When a 2D form of GaTe (two layers, turned 180°, Te over Ga) is calculated with PET-OMat-S+D3(BJ) (machine-learned potential), the binding energy of the two layers is 0.298 J/m².
We ran DFT (PBE) on cubic Cs$_2$TlInCl$_6$ [Fm$\bar{3}$m] (1 + 1 superlattice) and found that its formation energy is -1.54 eV/atom.
Measurements on ZnCO3 (R-3c) find a volume of 9.39 Å³/atom (diffraction). We ran MACE-MPA-0 (machine-learned potential) on smithsonite (ZnCO$_3$) [R$\bar{3}$c] and found that its volume is 9.9 Å³/atom.
When fcc Pb is calculated with DFT-LDA (remark: doubtful), the density of states within about 0.4 eV of the Fermi level is 0.490 states/eV per atom.
When a 2D form of MgCl$_2$ (two layers, parallel, Cl over Cl) is calculated with PBE+D3(BJ), the electron affinity is 2.30 eV.
In the lab, Mg (P63/mmc) shows a band gap of 0 eV (a metal, no gap). When hcp Mg is calculated with DFT (PBE), the calculated band gap is 0.00 eV.
When a sheet of Bi2SeTe2 (two layers, parallel, Te over Se) is calculated with DFT (r2SCAN), the electron affinity is 4.50 eV.
We ran DFT (PBE) on orthorhombic HfTiPd$_2$Cd$_2$Zn$_2$ [Pmm2] (1 + 1 superlattice) and found that its calculated band gap is 0.00 eV.
When a 2D form of InGaS$_2$ (two layers, parallel, S over Ga) is calculated with DFT (PBEsol), the calculated smallest direct gap is 1.444 eV.
When a sheet of MoSTe (two layers, turned 180°, S over Mo) is calculated with DFT (r2SCAN) (remark: doubtful), the ionization energy is 3.36 eV.
When a sheet of PbTl2GeTe2 (two layers, turned 180°, Te over Pb) is calculated with PBE+D3(BJ), the lattice constant a is 4.465 Å, the mean distance to the nearest neighbour is 2.815 Å, the height between the outermost atoms is 21.41 Å and the spacing of the two layers' centres is 12.12 Å.
We ran SevenNet-0 (machine-learned potential) on Sc2GaN3 [I4/mmm] and found that its formation energy is -1.33 eV/atom.
When monoclinic Zr$_2$Sn$_2$S$_4$SeTe$_3$ [Pm] (2 + 2 superlattice) is calculated with DFT (r2SCAN), the density of states within about 0.4 eV of the Fermi level is 0.213 states/eV per atom.
We ran HSE03 on a 2D form of SnZnSe$_2$ (two layers, turned 180°, Se over Se) (remark: doubtful) and found that its ionization energy is 6.60 eV.
When a 2D form of SnS$_2$ (two layers, parallel, S over Sn) is calculated with r2SCAN+D3(BJ), the ionization energy is 7.05 eV.
When hexagonal Mn$_2$CuCoSnGe [P$\bar{6}$m2] (1 + 1 superlattice) is calculated with PET-OMat-S (machine-learned potential), the formation energy is 0.00 eV/atom.
When a 2D form of WTe$_2$ (two layers, parallel, Te over Te) is calculated with hybrid DFT (HSE06) (remark: doubtful: the step to a band edge, which was taken from another method's bands, may not hold here), the ionization energy is 5.01 eV.
When rhombohedral AgYF$_4$ [R$\bar{3}$m] is calculated with SevenNet-l3i5+D3(BJ) (machine-learned potential), the volume is 15.1 Å³/atom.
We ran SevenNet-l3i5 (machine-learned potential) on cubic Pd$_2$AgSn [Fm$\bar{3}$m] and found that its elastic constant C11 is 114.0 GPa, its elastic constant C12 is 132.6 GPa, its elastic constant C44 is 43.73 GPa and its highest zone-centre vibration of the computed cell is 155.8 cm⁻¹.
We ran PBE+D3(BJ) on a sheet of NbS2 (two layers, turned 180°, S over Nb) and found that its work function is 5.34 eV.
We ran vdW-DF-cx on a 2D form of MnBi$_2$Te$_4$ (two layers, turned 180°, Te over Te) and found that its calculated band gap is 0.68 eV.
When monoclinic Mn$_2$Fe$_2$Pt$_2$CoNi [Pm] (1 + 1 superlattice) is calculated with DFT (PBEsol) (remark: doubtful: the average over energy may be far from the value at the Fermi level itself, and can even change the other way), the density of states within about 0.4 eV of the Fermi level is 1.155 states/eV per atom.
We ran DFT (PBEsol) on Ta4GeSi7 [Imm2] and found that its formation energy is -0.47 eV/atom.
We ran SevenNet-0 (machine-learned potential) on tetragonal Sc$_2$AlGaN$_4$ [P4/mmm] (2 + 2 superlattice) and found that its volume is 10.4 Å³/atom.
When cubic RbSnBr$_3$ [Pm$\bar{3}$m] is calculated with GW (G0W0 from PBEsol), the calculated band gap is 1.21 eV.
When orthorhombic TaNbAsP [Pmm2] (1 + 1 superlattice) is calculated with PET-OMat-S (machine-learned potential), the shear modulus (Hill average) is 100.2 GPa and the Young's modulus (Hill average) is 253.8 GPa.
We ran Stillinger-Weber (force field) on Zn2SeS [P3m1] (4 + 4 superlattice) and found that its volume is 21.3 Å³/atom.
We ran DFT (r2SCAN) on WGeSi [Cmmm] and found that its formation energy is -0.06 eV/atom.
When orthorhombic InAlP$_2$ [Pmc2$_1$] is calculated with DFT-LDA, the hole mass (harmonic mean over directions) is 0.316 m_e.
When hexagonal NbWSe$_2$S$_2$ [P$\bar{6}$m2] (2 + 2 superlattice) is calculated with DFT (PBE) (remark: doubtful), the density of states within about 0.4 eV of the Fermi level is 0.416 states/eV per atom.
Measurements on Pt (Fm-3m) find a volume of 15.09 Å³/atom (diffraction). When Pt [Fm-3m] is calculated with EAM (force field), the volume is 15.1 Å³/atom.
In experiments on KNbO3 (P4mm), the volume is 12.98 Å³/atom (diffraction). We ran DFT (PBE) on KNbO3 [P4mm] and found that its volume is 13.4 Å³/atom.